DFT results

r²SCAN+D3(BJ) gives MoNbSi$_{4}$ (No. 12) (at 4.5 GPa) a DOS within ~0.2 eV of E$_{F}$ of 0.256 states/eV per atom.

HSE12s gives Na$_{2}$N$_{2}$Cl (No. 12) a DOS within ~0.4 eV of E$_{F}$ of 0.289 states/eV per atom.

HSE06+D3(BJ) gives Ge₂STeSe₂ (Cm, No. 8) a heat of formation of -0.21 eV atom⁻¹.

HSE06 gives Al$_{2}$Na$_{2}$OSe$_{3}$ (No. 5) a softest optical mode frequency at q = 0 (negative if unstable) of 61.59 cm⁻¹.

optPBE-vdW gives BiRb$_{2}$SbO$_{4}$ (No. 5) (-1.5% uniaxial strain along [100]) a strain energy per atom of 0.592 meV per atom and a stress along the uniaxial loading direction (positive for tension) of -0.534 GPa.

r²SCAN+rVV10+SOC gives Sn$_{4}$CGe$_{3}$ (No. 115) a mean atomic volume of 24.9 Å3/atom.

PBEsol0+SOC predicts that M-fergusonite NbLuO$_{4}$ (+1% biaxial strain in the (001) plane) (remark: without LO-TO splitting) has a maximum zone-center phonon frequency (no LO-TO splitting) of 835 cm⁻¹.

PBEsol gives NiCuRu$_{2}$ (No. 99) a DOS within ~0.2 eV of E$_{F}$ of 1.102 states/eV per atom, a mean Fermi velocity ⟨v$_{F}$⟩ of 3.436 10⁵ m/s, a polycrystalline shear modulus in the Voigt-Reuss-Hill approximation of 128.7 GPa, a Hill-averaged Young's modulus of 329.3 GPa, a C$_{11}$ of 462.9 GPa and a C$_{12}$ of 113.5 GPa.

HSE06 gives SrScZn4 (Pmmm) (remark: without LO-TO splitting) a maximum zone-center phonon frequency (no LO-TO splitting) of 207 cm⁻¹.

PET-OMat-S (machine-learned potential) gives ZrSc$_{3}$ (No. 123) a polycrystalline shear modulus in the Voigt-Reuss-Hill approximation of 22.55 GPa, a Hill-averaged Young's modulus of 59.75 GPa, a C$_{11}$ of 96.16 GPa, a C$_{12}$ of 27.79 GPa, a C$_{13}$ of 47.54 GPa and a C$_{33}$ of 74.06 GPa.

LDA predicts that 3R-Lu$_{2}$CCl$_{2}$ (at 3 GPa) has a calculated smallest direct gap of 0.839 eV.

r²SCAN gives hexagonal SnFe$_{3}$ a unit-cell edge length a of 5.484 Å, a unit cell dimension c of 4.353 Å, a mass density of 8.385 g/cm^3, an average nearest-neighbour interatomic distance of 2.545 Å, a shortest Sn nearest-neighbour distance of 2.746 Å and a longest Sn bond length in the first coordination shell of 2.784 Å. When it is measured, a = 5.46, c = 4.36 Å (DO19).

HSE06 gives Al$_{4}$InP$_{5}$ (No. 160) a calculated smallest direct gap of 2.830 eV.

PBEsol gives InK$_{3}$Cl$_{6}$ (No. 148) a K$_{0}$ of 17 GPa.

PBEsol predicts that ZrHf$_{2}$CN (No. 160) has a mean atomic volume of 14.3 Å3/atom.

MACE-MPA-0 (machine-learned potential) gives Li5AgIn2Al4Se12 (I-4) a polycrystalline shear modulus in the Voigt-Reuss-Hill approximation of 17.17 GPa, a Hill-averaged Young's modulus of 44.28 GPa, a C$_{11}$ of 48.53 GPa, a C$_{12}$ of 23.43 GPa, a C$_{13}$ of 30.47 GPa and a C$_{33}$ of 52.15 GPa.

r²SCAN gives RuS$_{2}$ (No. 136) a mean atomic volume of 17.3 Å3/atom. When RuS2 (Pa-3) is measured, the volume is 14.72 Å³/atom (diffraction).

PBEsol gives Cd$_{2}$Au$_{2}$YMg (No. 164) (+1.5% biaxial strain in the (0001) plane, other dimensions held) a softest optical mode frequency at q = 0 (negative if unstable) of 47.45 cm⁻¹.

LDA gives SnPbO$_{3}$ (No. 148) a calculated VBM–CBM gap of 3.16 eV. When SnPbO3 (Fd-3m) is measured, the band gap is 2.8 eV (powder, UV-vis diffuse reflectance).

MACE-MPA-0 (machine-learned potential) predicts that K$_{6}$OSI$_{2}$ (No. 225) (remark: without LO-TO splitting) has a maximum zone-center phonon frequency (no LO-TO splitting) of 229 cm⁻¹.

PBEsol predicts that WO$_{2}$ (No. 14) has a mean atomic volume of 9.9 Å3/atom. In experiments on it, the volume is 11.09 Å³/atom (diffraction).

PBEsol predicts that Cu$_{4}$S$_{3}$O (No. 121) (at 2.5 GPa) has a softest optical mode frequency at q = 0 (negative if unstable) of 84.38 cm⁻¹.

r²SCAN predicts that NiPtF6 (R-3) has a maximum local spin moment of 1.735 μ_B.

r²SCAN gives Ta$_{2}$CsNaS$_{4}$ (No. 164) a mean atomic volume of 20.0 Å3/atom.